Simulation summary

Calculations on a 2D slab of Ge2SSe in Pmc2_1 (2L) with rVV10 (remark: doubtful) yield an electron affinity χ of 3.54 eV.
When undoped BiSCl (Pnma) is measured, the band gap is 1.89 eV (experimental value quoted from Springer Materials). With DFT-LDA, we obtain for a neutral missing chlorine atom (v_Cl) in demicheleite-(Cl) (bismuth sulfochloride) (24-atom host supercell) a calculated width of the largest electronic gap close to EF of 1.117 eV and a calculated energy gap between occupied and unoccupied states of 0.000 eV.
With WC, we obtain for a neutral missing zirconium atom (v_Zr) (site 1 of 2) in HfO8Zr3 in I-42m (24-atom host supercell) a net spin magnetization integrated over the cell of 4 μ_B and a largest local spin magnetic moment μ_spin of 0.607 μ_B.
With DFT-LDA, we obtain for antimony replacing tin (Sb_Sn) (site 1 of 2) in S7SeSn2Zr2 in P3m1 (16.7% Sb doping) (remark: doubtful) a net spin magnetization integrated over the cell of 0.103 μ_B and a largest local spin magnetic moment μ_spin of 0.014 μ_B.
With GGA-PBE, we obtain for boron replacing carbon (B_C) (next to 1 Si) in C3Pt2Si3Sn2 in P3m1 (1 out of 12) (remark: doubtful: it includes the strain energy of another functional's geometry) a ΔE_sub of 0.24 eV.
Calculations on the (110) surface of Pd2BC2 in I4/mmm (8.2 Å film) with GGA-PBE yield a work function φ of 4.98 eV.
With PET-OMat-S (machine-learned potential), we obtain for hafnium replacing niobium (Hf_Nb) in niobium phosphide (NbP) in I4_1md (1 out of 18) a ΔE_sub of -0.37 eV.
Calculations on a neutral Sn vacancy (site 1 of 2) in SnSi4 in Cm (30-atom cell, Si-rich) with SevenNet-l3i5 (machine-learned potential) yield an E_f of 2.19 eV.
With WC, we obtain for the (100) surface of ZrCuSi2 in P4/nmm (5.5 Å film) (remark: doubtful: it includes the strain energy of another functional's geometry) an E_surf of 2.24 J/m².
With DFT-LDA, we obtain for the (110) surface of LaLuN2 in P4/mmm (12.4 Å film) (remark: doubtful: the k-points may have missed a band edge, or a crossing of bands) an E_vac − E_VBM of 2.95 eV.
Calculations on tin replacing phosphorus (Sn_P) (site 2 of 2) in Al4AsP3 in Amm2 (1 out of 18) with r2SCAN meta-GGA yield a net spin magnetization integrated over the cell of 1 μ_B and a largest local spin magnetic moment μ_spin of 0.119 μ_B.
Calculations on InSn3 in I4/mmm with GGA-PBE yield a near-Fermi-level density of states (DOS, window half-width ≈ 0.4 eV) of 0.490 states/eV per atom and a maximum phonon frequency at Γ (simulation cell) of 103.2 1/cm.
With GGA-PBEsol, we obtain for GeIn4O14Si2Sn in Cm a formation enthalpy of -1.98 eV/atom.
Calculations on Ti substituting for In in InGa2AlAs4 in P-4m2 (1 in 4) with r2SCAN+D3(BJ) yield a net spin magnetization integrated over the cell of 1 μ_B and a largest local spin magnetic moment μ_spin of 0.784 μ_B.
Calculations on a neutral missing zirconium atom (v_Zr) (site 2 of 2) in InN4ScZr2 in R3m (32-atom cell, chemical potentials of the pure elements) with GGA-PBEsol yield an E_f of 3.87 eV.
Calculations on the (1 1 1) surface of L12 Fe3Ni in Pm-3m (thickness t = 4.1 Å) with revPBE yield a total magnetic moment per atom of 2.23 μB/atom.
With GGA-PBE, we obtain for a neutral F vacancy (3-fold site) in LiCoF4 in P21/c (36-atom cell) (remark: not the ground state) an avg. 1NN radial relaxation around the defect (+ outward, − inward) of 0.173 Å and a largest host-atom relaxation distance of 0.514 Å.
Calculations on GePd3PtSi3 in Pm with GGA-PBE yield a formation enthalpy of -0.54 eV/atom.
With PBE+D3, we obtain for zinc replacing lithium (Zn_Li) (9-fold site) in Bi2Li3Na3 in P-6m2 (16.7% Zn doping) a calculated energy gap between occupied and unoccupied states of 0.000 eV.
Calculations on a neutral missing silicon atom (v_Si) in stishovite (silica) (24-atom host supercell) with GGA-PBE (remark: doubtful: the moment doesn't fit the electron count, so bands are partly filled on this k-mesh) yield a net spin magnetization integrated over the cell of 3.123 μ_B and a largest local spin magnetic moment μ_spin of 0.449 μ_B.
Calculations on the (1 0 0) surface of D023 zirconium trialuminide in I4/mmm (thickness t = 10.0 Å) with GGA-PBEsol yield a near-Fermi-level density of states (DOS, window half-width ≈ 0.2 eV) of 0.431 states/eV per atom.
Calculations on AsIn3P2 in I-4m2 with PBE+D4 (remark: doubtful: it includes the strain energy of another functional's geometry) yield a formation enthalpy of -0.21 eV/atom.
With GGA-PBEsol, we obtain for WAs in I41md a near-Fermi-level density of states (DOS, window half-width ≈ 0.2 eV) of 0.616 states/eV per atom and a mean magnitude of the group velocity on the Fermi surface of 4.190 10⁵ m/s.
With SevenNet-l3i5 (machine-learned potential), we obtain for hafnium replacing titanium (Hf_Ti) in cubic titanium carbide (1 out of 16) a ΔE_sub of 0.20 eV.